Calculated properties

PbSn₄SeTe₄ (I4/mmm) was studied in DFT-LDA, where its mean atomic volume equals 29.8 Å³ per atom.
Within Tersoff (force field), SiGe (P3m1) (pressure: 1 GPa) is found to have a minimum optical phonon frequency ω_min at the Γ point (imaginary modes negative) of 104.1 cm⁻¹.
As measured, Si2N2O (Cmc21) has a volume of 11.76 Å³/atom (diffraction). Si2N2O (Cmc21) was studied in SevenNet-0+D3(BJ) (machine-learned potential), where its mean atomic volume equals 11.9 Å³ per atom.
Within DFT (PBE), Mg₂CdZnSe₄ (P4/mmm) (-0.75% (110) biaxial strain) (remark: doubtful) is found to have an average DOS within approximately ±0.2 eV of the Fermi level of 0.108 states/eV per atom.
Within r2SCAN meta-GGA, TiPtSi (Pnma) is found to have a minimum optical phonon frequency ω_min at the Γ point (imaginary modes negative) of 75.46 cm⁻¹.
TiTaRu₂ (P4/mmm) was studied in DFT (PBEsol), where its mean atomic volume equals 14.8 Å³ per atom.
Ge₂SnTiO₆ (P4mm) was studied in PBE0, where its calculated smallest direct gap equals 4.363 eV.
GaAlO₃ (Pmn2₁) (+0.5% (001) biaxial strain) was studied in MACE-MPA-0 (machine-learned potential), where its strain energy E_s equals 0.382 meV/atom and its avg. in-plane stress (+ = tension) equals 0.832 GPa.
In experiments on ZnO (P63mc), the Young's modulus is 123.5 GPa (ceramic, pore-free) and the longitudinal speed of sound is 6.4 km/s (300 K). In experiments on ZnO (hexagonal, P63mc), the Poisson's ratio is 0.358 (293 K, polycrystal average from single-crystal data). In experiments on ZnO (wurtzite, P63mc), the Debye temperature is 416 K (calorimetric, low-temperature limit). Within DFT (PBE), B1 zinc monoxide (remark: doubtful) is found to have a Hill-averaged Young's modulus of 164.6 GPa, a C11 of 219.8 GPa, a C12 of 138.4 GPa, a ν (Hill average) of 0.334, a longitudinal wave speed c_L in a polycrystal of 6.118 km/s and a θ_D^el of 470.1 K.
Within rigid-ion Morse (force field), BaSr₂Ti₃O₉ (P3̄m1) (+1% (112̄0) biaxial strain) is found to have a strain energy E_s of 2.631 meV/atom and an avg. in-plane stress (+ = tension) of 3.369 GPa.
Within DFT (PBEsol), NaTiNBr (R3m) is found to have a magnetization M of 0.24 Bohr magnetons per atom.
Within r2SCAN meta-GGA, PbPtCo₂O₄ (P2/m) is found to have an average DOS within approximately ±0.2 eV of the Fermi level of 0.202 states/eV per atom.
ScGaAl₂N₄ (P4mm) (ε = -3% along [100], all other strain components zero) was studied in DFT (PBEsol), where its strain energy E_s equals 13.74 meV/atom and its uniaxial tensile stress (negative in compression) equals -15.95 GPa.
Experiment gives ZrCl (R-3m) a volume of 22.37 Å³/atom (diffraction). ZrCl (zirconium(I) chloride) (R3̄m) was studied in PBE+D3(BJ), where its mean atomic volume equals 22.2 Å³ per atom.
Within GFN1-xTB (tight binding), AlB5P6 (Cm) (-1.6% uniaxial strain along [100]) is found to have a CBM effective mass of 0.47 m0.
HgBiO2 (P63/mmc) (at 3 GPa) was studied in DFT (PBE), where its mean atomic volume equals 19.4 Å³ per atom.
Within revPBE, NiSi₂ (nickel disilicide) (Fm3̄m) (sheared by +0.75% between the [001] and [110] axes) is found to have an average DOS within approximately ±0.2 eV of the Fermi level of 0.305 states/eV per atom and an avg. Fermi velocity v_F of 6.869 10⁵ m/s.
Hg₃Bi₂ (P3̄m1) was studied in r2SCAN meta-GGA (remark: doubtful), where its average DOS within approximately ±0.2 eV of the Fermi level equals 0.485 states/eV per atom.
Sn₅C₄Ge (R3m) (pressure: 5 GPa) was studied in MACE-MPA-0 (machine-learned potential), where its mean atomic volume equals 17.6 Å³ per atom.
FeB-type TiSi (Pnma) (+3.6% shear strain between [100] and [010]) was studied in DFT (PBE), where its average nearest-neighbor distance ⟨d_NN⟩ equals 2.466 Å, its shortest Si–neighbor distance in the first coordination shell equals 2.394 Å and its longest Si–neighbour distance in the first coordination sphere equals 2.768 Å.
FeCo₃PtNi₃ (P4̄m2) was studied in MACE-MPA-0 (machine-learned potential), where its VRH shear modulus G equals 100.3 GPa, its Hill-averaged Young's modulus equals 258.3 GPa, its C11 equals 283.2 GPa, its C12 equals 159.9 GPa, its C13 equals 161.5 GPa and its C33 equals 296.3 GPa.
In experiments on Bi (R-3m), the volume is 35.38 Å³/atom (diffraction). Within DFT (PBE), Bi (elemental bismuth) (Fm3̄m) (remark: doubtful) is found to have a mean atomic volume of 31.7 Å³ per atom.
Within WC, KLaZr₂O₆ (Amm2) is found to have a calculated electronic band gap of 3.22 eV.
Within MACE-MPA-0 (machine-learned potential), Ca2RuSnO6 (I4/m) (remark: not the ground state; without LO-TO splitting) is found to have a highest phonon wavenumber at q = 0 (without LO–TO splitting) of 710 cm⁻¹.